Simulation summary

Cs2S (Pnma); r2SCAN+rVV10; mean on-site interatomic force constant (IFC) for Cs: 31 N/m; mean on-site interatomic force constant (IFC) for S: 41 N/m
swedenborgite (NaBe4SbO7); DFT-r2SCAN; V/N: 8.7 Å^3/atom; vs measured: volume = 8.89 Å³/atom (diffraction)
Zr3CuO (#63); DFT-r2SCAN; Drude plasma energy: 3.1 eV; rms electron speed at EF: 0.28 ×10⁶ m/s; logarithmic average phonon frequency ω_log: 14 meV; coupling-weighted RMS phonon energy: 18 meV; Eliashberg function moment 2∫ω α²F(ω) dω: 230 meV²; energy below which phonons contribute 50% of the EPC constant λ: 14 meV
BeCdGe2As4 (#82); DFT-r2SCAN; temperature coefficient of the band gap at 300 K: -0.31 meV/K; band gap ZPR: -49 meV; ΔEg at 300 K relative to the static-lattice gap: -113 meV; change in band gap from 0 to 300 K: -64 meV; orientationally averaged clamped-ion permittivity: 13.00